Calculations on Ni₄Ag₅ (I4/mmm) with MACE-MPA-0 (machine-learned potential) (remark: without LO-TO splitting) yield an ω_max(Γ) of 226 cm^-1. With PET-MAD-S 1.6 (machine-learned potential), we obtain for Pd₅Ag₂As (I4/mmm) (remark: doubtful: it relaxed to a cell whose proportions differ from the given one's by over 8%; without LO-TO splitting) an ω_max(Γ) of 210 cm^-1. Calculations on FeNi₁₂Ag₃ (P4/mmm) with PBEsol (remark: without LO-TO splitting) yield an ω_max(Γ) of 288 cm^-1. Calculations on Ru₃Ga (Fm3̄m) with PET-OMat-S (machine-learned potential) (remark: without LO-TO splitting) yield an ω_max(Γ) of 199 cm^-1. In the lab, KAuC2N2 (R-3) shows a highest zone-centre phonon of 2176 cm⁻¹ (single crystal, 295 K, Raman). Calculations on KAuC2N2 (R-3m) with PET-OMAD-S (machine-learned potential) (remark: without LO-TO splitting) yield an ω_max(Γ) of 2174 cm^-1. With PBEsol, we obtain for CdAlPTe (R3m) (remark: without LO-TO splitting) an ω_max(Γ) of 372 cm^-1. Calculations on IrTl2AsO8 (Cmmm) with MACE-MPA-0 (machine-learned potential) (remark: without LO-TO splitting) yield an ω_max(Γ) of 650 cm^-1. With MACE-MPA-0 (machine-learned potential), we obtain for Ba₂Pd₃ (R3̄m) (remark: without LO-TO splitting) an ω_max(Γ) of 156 cm^-1. Calculations on Hf2CrAg (P4/mmm) with MACE-MPA-0 (machine-learned potential) (remark: without LO-TO splitting) yield an ω_max(Γ) of 204 cm^-1. Calculations on AuInGeSe₄ (I4̄) with WC (remark: without LO-TO splitting) yield an ω_max(Γ) of 264 cm^-1. With MACE-MPA-0 (machine-learned potential), we obtain for Hf₃FeCo₂ (P3̄m1) (remark: without LO-TO splitting) an ω_max(Γ) of 166 cm^-1. With PET-OMat-S (machine-learned potential), we obtain for Pb2AlNbO6 (Fm-3m) (remark: without LO-TO splitting) an ω_max(Γ) of 781 cm^-1.